{"formula": "B5N4As", "sg": "Imm2, no. 44", "case": "substitutional Cd on the B site (next to 4 N), 1 in 25", "xc": "r2SCAN", "cell parameter a [Å]": 2.738, "lattice parameter b [Å]": 13.93, "cell length c [Å]": 3.949, "mean dopant-site bond length (CN = 4) [Å]": 2.056, "relative change in volume per atom [%]": 4.057}
{"formula": "Fe3Al", "sg": "Fm-3m, no. 225", "case": "substitutional As on the Fe site (next to 8 Fe), 1 in 24", "xc": "PBEsol", "cell parameter a [Å]": 5.659, "mean dopant-site bond length (CN = 8) [Å]": 2.417, "relative change in volume per atom [%]": 0.036}
{"formula": "ordered Mg0.25Cd0.5Hg0.25Se", "sg": "I-42m, no. 121", "xc": "PBEsol", "cell parameter a [Å]": 6.045, "cell length c [Å]": 12.15, "D_calc [g/cc]": 5.725, "nearest-neighbor distance averaged over all atoms [Å]": 2.597, "mean separation ⟨d⟩ between cadmium and its 4 closest neighbors [Å]": 2.628}
{"formula": "Ga4AsSb3", "sg": "Cm", "case": "Al substituting for Ga (site 2 of 6), 6.25% Al", "xc": "HSE06", "cell parameter a [Å]": 14.76, "lattice parameter b [Å]": 8.533, "cell length c [Å]": 7.371, "mean dopant-site bond length (CN = 4) [Å]": 2.586, "relative change in volume per atom [%]": 0.051}
{"formula": "LiNbO3-type NiTiO3", "case": "substitutional Cu on the Ni site, 1 in 8", "xc": "r2SCAN", "remark": "not the ground state; doubtful", "cell parameter a [Å]": 5.011, "cell length c [Å]": 13.81, "mean dopant-site bond length (CN = 6) [Å]": 2.082, "relative change in volume per atom [%]": 0.149}
{"formula": "ZrNi2Ge3", "sg": "I4/mmm, no. 139", "case": "substitutional Si on the Ge site (7-fold site), 1 in 12", "xc": "r2SCAN", "cell parameter a [Å]": 3.903, "cell length c [Å]": 23.89, "mean dopant-site bond length (CN = 7) [Å]": 2.556, "relative change in volume per atom [%]": -0.825}
{"formula": "Hf3Te2", "sg": "I4/mmm, no. 139", "xc": "r2SCAN+rVV10", "cell parameter a [Å]": 3.685, "cell length c [Å]": 18.23, "observed": "a = 3.684, c = 17.901 Å (cell quoted from ICSD entry 75936)"}
{"formula": "θ-Al2Cu", "sg": "I4/mcm, no. 140", "case": "substitutional Nb on the Cu site, 12.5% Nb", "xc": "r2SCAN", "cell parameter a [Å]": 6.061, "cell length c [Å]": 4.899, "mean dopant-site bond length (CN = 10) [Å]": 2.659, "relative change in volume per atom [%]": 4.196}
{"formula": "Ta2Ru3Si2", "sg": "R3m, no. 160", "xc": "r2SCAN", "cell parameter a [Å]": 4.236, "cell length c [Å]": 20.67}
{"formula": "HfAuZn4", "sg": "P6/mmm", "xc": "r2SCAN", "cell parameter a [Å]": 4.300, "cell length c [Å]": 5.902, "D_calc [g/cc]": 11.19, "nearest-neighbor distance averaged over all atoms [Å]": 2.618, "minimum interatomic distance [Å]": 2.483}
{"formula": "In6N5As", "sg": "P31m", "xc": "r2SCAN", "cell parameter a [Å]": 6.355, "cell length c [Å]": 5.937, "D_calc [g/cc]": 6.670, "nearest-neighbor distance averaged over all atoms [Å]": 2.201, "mean separation ⟨d⟩ between indium and its 3 closest neighbors [Å]": 2.184}
{"formula": "Sc2BiSbO8", "sg": "Cmmm", "xc": "r2SCAN", "cell parameter a [Å]": 6.661, "lattice parameter b [Å]": 6.923, "cell length c [Å]": 6.429, "D_calc [g/cc]": 6.145, "nearest-neighbor distance averaged over all atoms [Å]": 2.020, "minimum interatomic distance [Å]": 1.963}